DFT results

Calculations on anti-NiAs-type NbN (+3% isotropic strain within the (0001) plane) with DFT (LDA) yield a volume of 10.6 Å³ per atom. Experimentally, unstrained NbN (P63/mmc) has a volume of 10.55 Å³/atom (diffraction).